{"compound": "STeTi", "space_group": "R3̄m", "method": "r²SCAN+D3(BJ)", "mean atomic volume [Å3/atom]": 23}
{"compound": "CsBaN3O6", "space_group": "R3", "method": "r²SCAN0+SOC", "mean atomic volume [Å3/atom]": 19}
{"compound": "F₄Ra₄SeTe", "space_group": "Cmmm", "method": "PET-MAD-S 1.6 (machine-learned potential)", "mean atomic volume [Å3/atom]": 29}
{"compound": "CrB₂ (chromium diboride)", "space_group": "R3̄m", "experiment": "CrB2 (P6/mmm): volume 7.82 Å³/atom (diffraction)", "method": "MACE-MPA-0 (machine-learned potential)", "mean atomic volume [Å3/atom]": 8}
{"compound": "As₂CaLi₂", "space_group": "P3̄m1", "method": "MACE-MPA-0 (machine-learned potential)", "mean atomic volume [Å3/atom]": 21}
{"compound": "Cd₄SSe₂Te", "space_group": "P4̄m2", "system": "at 4 GPa", "method": "PET-OMAD-S (machine-learned potential)", "mean atomic volume [Å3/atom]": 27}
{"compound": "CsRbHOCl", "space_group": "P1", "system": "+1.5% biaxial strain in the (001) plane", "method": "HSE06 hybrid DFT", "mean atomic volume [Å3/atom]": 30}
{"compound": "S₃Se₃Ti₂Zr", "space_group": "P3m1", "method": "rVV10", "mean atomic volume [Å3/atom]": 22}
{"compound": "AsBrZn₂", "space_group": "P4̄m2", "method": "GGA-PBEsol", "mean atomic volume [Å3/atom]": 24}
{"compound": "GaIn₃Mg₂Pd₆", "space_group": "Cmmm", "method": "GGA-PBEsol", "mean atomic volume [Å3/atom]": 16}
{"compound": "GaLaZn", "space_group": "C2/m", "method": "DFT-LDA", "mean atomic volume [Å3/atom]": 21}
{"compound": "BaCaTe₂", "space_group": "P4/mmm", "method": "MS-B86bl", "mean atomic volume [Å3/atom]": 40}
{"compound": "β-V2O5", "space_group": "P21/m", "system": "+2.4% uniaxial strain along [100]", "experiment": "unstrained V2O5 (Pmmn): volume 12.65 Å³/atom (diffraction)", "method": "PET-MAD-S 1.6+D3(BJ) (machine-learned potential)", "mean atomic volume [Å3/atom]": 11}
{"compound": "CdO₂Zn", "space_group": "Pmn2₁", "method": "GGA-PBEsol", "mean atomic volume [Å3/atom]": 14}
{"compound": "BrCuI₅Na₂Y", "space_group": "P1", "method": "GGA-PBEsol", "mean atomic volume [Å3/atom]": 36}
{"compound": "PdRh₂Si₂", "space_group": "P4/mbm", "method": "GGA-PBEsol", "mean atomic volume [Å3/atom]": 13}
{"compound": "AsPd₂SiSr", "space_group": "I4mm", "method": "PET-OMAD-S (machine-learned potential)", "mean atomic volume [Å3/atom]": 19}
{"compound": "KSbTe₂", "space_group": "P4mm", "method": "PET-OMat-S (machine-learned potential)", "mean atomic volume [Å3/atom]": 41}
{"compound": "Co₃Cu", "space_group": "I4/mmm", "method": "HSE06 hybrid DFT", "mean atomic volume [Å3/atom]": 12}
{"compound": "Mg₄Se₅Zn", "space_group": "R3m", "system": "at 1.5 GPa", "method": "mBEEF", "mean atomic volume [Å3/atom]": 25}
{"compound": "Ag5InGe", "space_group": "P4/mmm", "method": "r2SCAN meta-GGA", "mean atomic volume [Å3/atom]": 19}
{"compound": "Mo₂S₂Se₄Ta", "space_group": "P3m1", "method": "rVV10", "mean atomic volume [Å3/atom]": 21}
{"compound": "BaAgZn6", "space_group": "P4/mmm", "method": "r2SCAN meta-GGA", "mean atomic volume [Å3/atom]": 20}
{"compound": "I₆Li₂Sn", "space_group": "R3̄", "method": "r²SCAN+D3(BJ)", "mean atomic volume [Å3/atom]": 34}